DFT results

- PdAuNiSn2 in P3m1, Sb substituting for Sn (next to 3 Ni and 3 Pd), 1 in 12: rMS-RPBEl (remark: doubtful: it includes the strain energy of another functional's geometry) substitution energy 0.31 eV
- InGa4AlSb6 in Cm, monoclinic, neutral Sb vacancy (VSb) (site 4 of 4), 36 atoms per supercell, pure elements as reference: mBEEF (remark: doubtful: it includes the strain energy of another functional's geometry) formation energy 3.01 eV
- PuCo2Si2 in Fmmm, orthorhombic, Pt on the Co site (PtCo), 1/12 substitution: PBEsol lattice constant a 5.406 Å, lattice constant b 5.417 Å, lattice constant c 9.816 Å, mean distance from the doped site to its 4 nearest neighbours 2.377 Å, change in volume per atom 1.451 %
- In3Ga4As7 in R3, neutral As vacancy (site 2 of 3), 28-atom cell, from the pure elements: PBEsol formation energy 3.31 eV
- TaV3Pd4 in I4mm: PET-OMat-S (machine-learned potential) shear modulus (Hill average) 33.77 GPa, Young's modulus (Hill average) 95.37 GPa, highest zone-centre vibration of the computed cell 251.1 cm⁻¹, energy of mixing from TaPd and VPd in the P4/nmm structure 17.46 meV/atom, Poisson's ratio (Hill average) 0.412, longitudinal speed of sound in a polycrystal 4.639 km/s
- Ti3Pd2 in P4/mmm, tetragonal, (101) slab, 11.2 Å thin film: N12 magnetic moment 0.06 μB/atom
- CoAgCu in C2/m, monoclinic, (100) slab, 11.9 Å thin film: PBEsol work function 4.34 eV
- In4HgTe3 in P2/c, monoclinic: r2SCAN lattice constant a 7.640 Å, lattice constant b 8.779 Å, lattice constant c 7.595 Å
- Ti2MoC2Si in P3m1, trigonal, Ge on the Si site (GeSi) (6-fold site), 1/8 substitution: HSE12s density of states within about 0.4 eV of the Fermi level 0.313 states/eV per atom
- AgC4N3 in Ima2, sheet, 1 layer: LDA calculated smallest direct gap 3.296 eV
- Mg2Cd3Se2Te3 in Cm, monoclinic, (010) slab, 4.5 Å thin film: PBEsol surface energy 0.30 J/m2
- Ag2SnSSe2 in Cmc21, orthorhombic: PET-MAD-S 1.6 (machine-learned potential) bulk modulus 40 GPa
- Cu3Au-type Pt3Sn: LDA (remark: doubtful: it includes the strain energy of another functional's geometry) formation energy -0.39 eV/atom [observed: formation enthalpy -200.8 kJ/mol (298 K, direct calorimetry)]
- PuPd5Al2 in C2/m, monoclinic: HISS density of states within about 0.4 eV of the Fermi level 0.204 states/eV per atom, largest spin moment on one atom 4.789 μB
- Zr6V5BiC2 in R3m, rhombohedral, two widely spaced dopants: HSE06 density of states within about 0.4 eV of the Fermi level 0.824 states/eV per atom
- AgHS in Ama2, orthorhombic, (110) slab, 6.5 Å thin film: HSE12s calculated band gap 3.22 eV